First-principles data

Q: What does PBE0 give for CaLa₂O₃Te (space group C2/m, no. 12)?
A: The PBE0 band gap is 3.60 eV.

Task: estimate the PBE0 result for La₂MgO₄ (space group I4/mmm, no. 139).
Answer: PBE0 band gap 4.55 eV

Task: estimate the PBE0 result for CsLi₂(OH)₃ (space group P2₁/m, no. 11).
Answer: PBE0 band gap 6.89 eV

Task: estimate the PBE0 result for La₂MgZrO₆ (space group R3̄, no. 148).
Answer: PBE0 band gap 6.81 eV

Task: estimate the PBE0 result for NH3BH3 (space group Pmn21).
Answer: PBE0 band gap 8.18 eV

Q: What does PBE0 give for CsAc(CO3)2 (space group C2/c)?
A: The PBE0 band gap is 7.19 eV.

Task: estimate the PBE0 result for Ac₂MgZrO₆ (space group P2₁/c, no. 14).
Answer: PBE0 band gap 6.90 eV

Task: estimate the PBE0 result for BaSiN₂ (space group C2/c, no. 15).
Answer: PBE0 band gap 4.05 eV
In experiments on BaSiN2 (Cmce), the optical gap is 4.1 eV (roughly, at an unstated temperature).

Q: What does PBE0 give for Ra2SrCl6 (space group Immm)?
A: The PBE0 band gap is 7.19 eV.

Task: estimate the PBE0 result for H-lanthanum orthoborate.
Answer: PBE0 band gap 7.02 eV

Task: estimate the PBE0 result for BaGeN2 (space group Cmce).
Answer: PBE0 band gap 4.12 eV

Task: estimate the PBE0 result for BHS (space group R3m, no. 160).
Answer: PBE0 band gap 5.64 eV